Simulation summary

We ran LDA on ordered Zr0.5Ti0.5B2 in #71 and found that its average DOS within approximately ±0.2 eV of the Fermi level is 0.114 states/eV per atom. We ran r2SCAN on Ba5SrS2Se4 in #12 and found that its enthalpy of formation is -2.40 eV atom⁻¹. When Y2Pt3PdSi2 in #156 (constrained to the Y2Pt3PdGa2 lattice) is calculated with PBEsol+DMFT, the max. long-lived d moment (PM state) is 0.008 Bohr magnetons, the largest unscreened (instantaneous) d-shell local moment is 0.749 Bohr magnetons and the m*/m_band is 1.002. When Ba4PBiO in I4mm (+1.5% shear strain between [100] and [001]) is calculated with HSEsol (remark: without LO-TO splitting), the maximum zone-center phonon frequency (no LO-TO splitting) is 292 1/cm. When Ga5Sb3Se3 in #25 is calculated with HLE17, the average electron effective mass is 0.09 mₑ. When LaYMo2N6 in #38 (under biaxial strain of -2.25% in the (010) plane) is calculated with PBEsol, the strain energy is 9.210 meV/atom and the mean biaxial stress (tension positive) is -4.643 GPa. We ran SevenNet-0 (machine-learned potential) on CuAuMg6Zn4 in #44 and found that its enthalpy of formation is -0.16 eV atom⁻¹. When Li2AgPS4 in #121 is calculated with optB88-vdW, the direction-averaged hole mass m_h (harmonic mean) is 1.043 mₑ. Experiment gives TiPdGe (P-62m) a volume of 15.52 Å³/atom (293 K, diffraction). We ran r2SCAN on TiPdGe in P-62m and found that its cell volume per atom is 15.5 Å3/atom. Experiment gives unstrained C (diamond, Fd-3m) a highest zone-centre phonon of 1332 cm⁻¹ (single crystal, T2g, Raman). When rhombohedral graphite (C) in R-3m (+2% uniaxial strain along [11-20], other dimensions held) is calculated with rVV10 (remark: without LO-TO splitting), the maximum zone-center phonon frequency (no LO-TO splitting) is 1499 1/cm. We ran PBEsol on Mg3Hg3S4Se2 in #99 and found that its average DOS within approximately ±0.4 eV of the Fermi level is 0.238 states/eV per atom, its arithmetic mean of the Voigt and Reuss shear moduli is 32.06 GPa, its Young's modulus (Voigt–Reuss–Hill average) is 84.06 GPa, its second-order elastic constant C11 is 127.5 GPa, its second-order elastic constant C12 is 54.98 GPa and its second-order elastic constant C13 is 50.08 GPa. We ran PBEsol on CaTaP2 in #166 (remark: without LO-TO splitting) and found that its maximum zone-center phonon frequency (no LO-TO splitting) is 373 1/cm.